Benchmark for CsCl-type CsAu (Pm-3m)

### Density
| source | value | notes |
|---|---|---|
| DFT (PBE) | 6.55 g/cm³ | calculated |
| HSEsol | 7.28 g/cm³ | calculated |
| r2SCAN meta-GGA | 6.992 g/cm³ | calculated |
| r2SCANh | 6.94 g/cm³ | calculated |
| HSE06 hybrid DFT | 6.51 g/cm³ | calculated |
| PBE0 | 6.55 g/cm³ | calculated |
| measured | 7.065 g/cm³ | CsCl type |

### Lattice constant a
| source | value | notes |
|---|---|---|
| DFT (PBE) | 4.372 Å | calculated |
| r2SCANh | 4.289 Å | calculated |
| HSE06 hybrid DFT | 4.381 Å | calculated |
| vdW-DF3-opt2 | 4.214 Å | calculated |
| B3LYP | 4.522 Å | calculated |
| DFT-LDA | 4.046 Å | calculated |
| SCAN | 4.255 Å | calculated |
| HSEsol | 4.223 Å | calculated |
| PBE0 | 4.373 Å | calculated |
| r2SCAN meta-GGA | 4.28 Å | calculated |
| rev-vdW-DF2 | 4.24 Å | calculated |
| PBE+D3 | 4.24 Å | calculated |
| rVV10 | 4.244 Å | calculated |
| DFT (PBEsol) | 4.161 Å | calculated |
| measured | 4.263 Å | CsCl type |
| measured | 4.262 Å | CsCl type |
| measured | 4.258 Å | single crystal, single-crystal structure refinement |

### Volume
| source | value | notes |
|---|---|---|
| DFT (PBEsol) | 36.16 Å³/atom | calculated |
| HSE06 hybrid DFT | 42.04 Å³/atom | calculated |
| BEEF-vdW | 45.31 Å³/atom | calculated |
| DFT-LDA | 33.13 Å³/atom | calculated |
| DFT (PBE) | 41.79 Å³/atom | calculated |
| HSE06+D3 | 36.22 Å³/atom | calculated |
| PBE+SOC | 41.55 Å³/atom | calculated |
| PBE+D3(BJ) | 34.81 Å³/atom | calculated |
| r2SCAN meta-GGA | 39.17 Å³/atom | calculated |
| HSEsol | 37.65 Å³/atom | calculated |
| PBE0 | 41.8 Å³/atom | calculated |
| SevenNet-l3i5+D3(BJ) (machine-learned potential) | 38.43 Å³/atom | calculated |
| rVV10 | 38.21 Å³/atom | calculated |
| r2SCAN0 | 39.94 Å³/atom | calculated |
| measured | 38.71 Å³/atom | diffraction |
| measured | 38.60 Å³/atom | 293 K, diffraction |